First-principles data

| compound | space group | experiment | theory | remark | theoretical energy gap [eV] |
|---|---|---|---|---|---|
| KMnO4 | Pnma | - | r²SCAN | - | 2.26 |
| beta-BiNbO4 | - | optical gap 3.36 eV (at an unstated temperature, by diffuse reflectance, on a polycrystal) | HSE | - | 3.85 |
| PdGaS3 | Pnnm | - | r2SCAN+rVV10 | - | 1.12 |
| Cu2MoO5 | P-1 | - | r2SCAN+U | - | 0.58 |
| ordered KBa3CrZr0.5Ti0.5Ru2O12 | C2/m | - | HSE | - | 2.10 |
| LiBiS2 | P-3m1 | - | HSE | - | 1.49 |
| Si3O4N2H2 | I-42m | - | HSE | - | 6.41 |
| Fe4In2O9 | P-3c1 | - | HSE | - | 3.42 |
| elpasolite Rb2KScF6 | Fm-3m | - | r²SCAN | - | 7.43 |
| CuAsO3 | Pnna | - | r²SCAN | - | 1.01 |
| BaC2 | Cmce | - | HSE | - | 2.93 |
| Nd2CoMnO6 | C2/m | - | r2SCAN+U | 4f levels left out | 1.49 |
| C6N4Se2Cl2 | P42/m | - | HSE | - | 0.96 |
| S6O18 | R-3 | - | an optimally tuned hybrid | - | 9.99 |
| LaMnThOsO7 | Imm2 | - | r2SCAN+U | - | 1.16 |
| VTe2 | C2/m | - | r2SCAN+rVV10 | - | 0.00 |